First-principles data

crystal & space group & system & theory & remark & result & experimental value \\
\hline
GaAl$_{2}$Cr$_{6}$MgAs$_{3}$ & P-6m2, hexagonal & +0.5% biaxial strain in the (0001) plane & GGA-PBE & - & D(E) averaged from about 0.4 eV below to about 0.4 eV above E$_{F}$ 0.731 states/eV per atom; strain energy 0.745 meV atom⁻¹; mean in-plane stress σ$_{∥}$ (positive = tensile) 1.752 GPa & - \\
strontium lead hafnium oxide SrPbHf$_{2}$O$_{6}$ & P4$_{2}$/mcm, tetragonal & - & GGA-PBEsol & - & calculated band gap 3.24 eV & - \\
luzonite-type Ga$_{0.75}$In$_{0.25}$N & - & - & PET-OMat-S (machine-learned potential) & - & cell volume per atom 12.8 Å³ per atom & - \\
antifluorite lithium telluride & Fm-3m, cubic & - & r2SCAN+D3(BJ) & - & calculated band gap 2.90 eV & - \\
magnesium metagermanate & I4/mcm, tetragonal & at 7.5 GPa & SevenNet-l3i5 (machine-learned potential) & - & cell volume per atom 9.5 Å³ per atom & MgGeO3 (C2/c) at ambient pressure: volume 10.88 Å³/atom (293 K, diffraction) \\
AlB2-type vanadium diboride & - & +1.6% uniaxial strain along [1-100] & GGA-PBE & - & avg. transverse strain ε$_{T}$ -0.284 % & - \\
Mg3SSe2 & P3m1 & - & GW (G₀W₀@LDA) & - & calculated band gap 3.71 eV & - \\
lanthanum niobate & P2$_{1}$, monoclinic & on the lattice of YNbO4 & GGA-PBE & - & calculated band gap 2.28 eV & unstrained LaNbO4 (monoclinic fergusonite, C2/c): band gap 4.35 eV (powder, UV-vis diffuse reflectance) \\
tin silicide SnSi$_{2}$ & I-4m2, tetragonal & +1.6% biaxial strain in the (110) plane, other dimensions held & HSE & - & calculated band gap 0.92 eV & - \\
europium gallium silicide Eu$_{3}$Ga$_{4}$Si$_{6}$ & P-3m1, trigonal & - & PBE+U & - & enthalpy of formation -0.28 eV atom⁻¹ & - \\
CuPt-type In$_{0.5}$Al$_{0.5}$P & - & - & GGA-PBEsol & - & enthalpy of formation -0.37 eV atom⁻¹ & - \\
HfZrO4 & Cmmm & -3% biaxial strain in the (001) plane, other dimensions held & GGA-PBEsol & without LO-TO splitting & highest phonon wavenumber at q = 0 (without LO–TO splitting) 860 cm-1 & - \\
ordered W$_{0.5}$Mo$_{0.5}$S$_{1.5}$Te$_{0.5}$ & P3m1, trigonal & +1.6% biaxial strain in the (0001) plane & r²SCAN & - & calculated minimum direct band gap 1.236 eV & - \\
ordered In$_{0.5}$Ga$_{0.5}$S$_{0.5}$Se$_{0.5}$ & P3m1, trigonal & +3.6% biaxial strain in the (0001) plane & DFT-LDA & without LO-TO splitting & highest phonon wavenumber at q = 0 (without LO–TO splitting) 289 cm-1 & - \\
ordered Hf$_{0.25}$Zr$_{0.5}$Ti$_{0.25}$N & Pmm2, orthorhombic & +1% biaxial strain in the (001) plane & r²SCAN & - & length of lattice vector a 3.151 Å; b-axis length 5.438 Å; lattice parameter c 5.368 Å; calculated density 8.390 g/cm³; average nearest-neighbor distance 2.226 Å; shortest center-to-vertex distance in the N coordination polyhedron 2.198 Å & - \\
Cu2OS & P-6m2 & at 10 GPa & r²SCAN & - & D(E) averaged from about 0.2 eV below to about 0.2 eV above E$_{F}$ 0.713 states/eV per atom; average electron speed at the Fermi level 2.834 10⁵ m/s & - \\
FeNi3B2 & Fmm2 & +3% uniaxial strain along [010] & PET-OMat-S (machine-learned potential) & not the ground state & cell volume per atom 8.9 Å³ per atom & - \\
Hg$_{3}$SeTe$_{2}$ & I-4m2, tetragonal & on the lattice of Cd3SeTe2 & GGA-PBEsol & doubtful & elastic tensor component C$_{44}$ 19.08 GPa; Poisson's ratio ν$_{H}$ in the Hill approximation 0.378; longitudinal sound speed in the polycrystalline material 2.848 km/s; shear sound speed (polycrystalline) 1.261 km/s; Debye temperature Θ$_{D}$ from the average sound velocity 133.4 K & - \\
zinc metasilicate & R32, rhombohedral & - & GGA-PBEsol & - & length of lattice vector a 4.916 Å; lattice parameter c 12.77 Å; calculated density 5.271 g/cm³; average nearest-neighbor distance 1.838 Å; shortest center-to-vertex distance in the O coordination polyhedron 1.789 Å; maximum first-shell bond length around oxygen 1.946 Å & ZnSiO3 (amorphous): density 3.86 g/cm³ (glass) \\
rutile GeO2 & P42/mnm & - & revPBE+D3 & - & energy difference ΔE with respect to the Pbcn phase -17.44 meV atom⁻¹ & - \\
ordered In$_{0.75}$Ga$_{0.25}$Te$_{0.25}$Se$_{0.75}$ & P3m1, trigonal & +2% uniaxial strain along [0001], other dimensions held & HSE06@PBE & - & calculated minimum direct band gap 1.033 eV & - \\
ordered Ge$_{1.5}$Si$_{1.5}$N$_{4}$ & Pm, monoclinic & -3% uniaxial strain along [001] & GGA-PBEsol & - & maximum first-shell bond length around nitrogen 1.843 Å; avg. transverse strain ε$_{T}$ 0.870 % & - \\
titanium nickel gallium boride Ti$_{3}$Ni$_{3}$Ga$_{2}$B & Amm2, orthorhombic & - & GGA-PBEsol & - & maximum first-shell bond length around gallium 2.983 Å & - \\
V2Mn2InO10 & C2/m & - & PBE+U & - & cell volume per atom 12.8 Å³ per atom & - \\